Q: What does mBJ give for YAgO2 (space group P63/mmc)?
A: The calculated smallest direct gap is 3.907 eV.

Q: What does HSE06 give for rhombohedral ordered Cd0.2Hg0.6Zn0.2S (space group R3m, no. 160) (at 1 GPa)?
A: The calculated smallest direct gap is 0.947 eV.

Q: What does GW (G0W0@HSE06) give for rhombohedral TlBiS2 (thallium bismuth sulfide) (space group R3m, no. 160) (in the TlBiSe2 lattice)?
A: The calculated smallest direct gap is 1.805 eV.
Experiment gives unstrained TlBiS2 (R-3m) a band gap of 0.4 eV.

Q: What does DD-r2SCANH give for alpha-PbO2-type germania (under +5.4% shear between [001] and [010])?
A: The calculated smallest direct gap is 5.296 eV.
Experimentally, unstrained GeO2 (rutile, P42/mnm) has a band gap of 4.6 eV (single crystal, spectroscopic ellipsometry).

Q: What does MVS give for LaN (space group P63/mmc) (remark: doubtful: the gap is so narrow that the bands may be crossed or inverted)?
A: The calculated smallest direct gap is 0.890 eV.

Q: What does GLLB-SC give for tetragonal CdCN2 (cadmium cyanamide) (space group I-42d, no. 122) (under biaxial strain of +0.75% in the (100) plane)?
A: The calculated smallest direct gap is 4.827 eV.

Task: estimate the HSE06 result for Mg3GeSe4 (space group I-42m).
Answer: calculated smallest direct gap 2.581 eV

Task: estimate the AM05 result for orthorhombic ordered Cd0.5Zn0.5S (space group Pmn21, no. 31).
Answer: calculated smallest direct gap 1.428 eV

Task: estimate the LC-ωPBE result for cubic ordered BaZr0.5Ti0.5O3 (space group Fm-3m, no. 225).
Answer: calculated smallest direct gap 9.213 eV

Task: estimate the HSE06 result for tetragonal Lu2SrS2H4 (space group I4/mmm, no. 139) (under uniaxial strain of +0.5% in the [100] direction).
Answer: calculated smallest direct gap 2.747 eV, energy relative to the unstrained cell 0.164 meV/atom and uniaxial stress, positive in tension 0.716 GPa

Q: What does revM06 give for orthorhombic Al2GaN3 (space group Imm2, no. 44) (at 9 GPa)?
A: The calculated smallest direct gap is 6.487 eV.
Experimentally, Al2GaN3 (alloy, P63mc) has a band gap of 4.87 eV (film, optical transmittance and reflectance).

Q: What does HSEsol give for Sc6YBiO12 (space group R-3)?
A: The calculated smallest direct gap is 3.993 eV, the hole mass (harmonic mean over directions) is 1.953 m_e, the shear modulus (Hill average) is 71.08 GPa, the Young's modulus (Hill average) is 186.9 GPa, the elastic constant C11 is 259.7 GPa and the elastic constant C12 is 108.0 GPa.

Q: What does rev-vdW-DF2 give for orthorhombic ScAg2F5 (space group Immm, no. 71) (at 6 GPa)?
A: The calculated smallest direct gap is 1.513 eV.

Q: What does HSE06 give for KNaCdS2 (space group I-4m2)?
A: The calculated smallest direct gap is 2.448 eV and the hole mass (harmonic mean over directions) is 0.868 m_e.

Task: estimate the vdW-DF-cx result for hexagonal LiGeN (space group P63mc, no. 186).
Answer: calculated smallest direct gap 2.439 eV

Q: What does HSE06 give for rhombohedral ordered Mg0.5Cd0.5S (space group R3m, no. 160) (under biaxial strain of +1.5% in the (0001) plane)?
A: The calculated smallest direct gap is 2.941 eV.